Calculated properties

orthorhombic PbV2O6 (space group Pmma, no. 51), at the lattice parameters of PbNb2O6; HSE06; computed band gap Eg 1.0 eV; vs expt.: unstrained PbV2O6 (Pnma): band gap 2.6 eV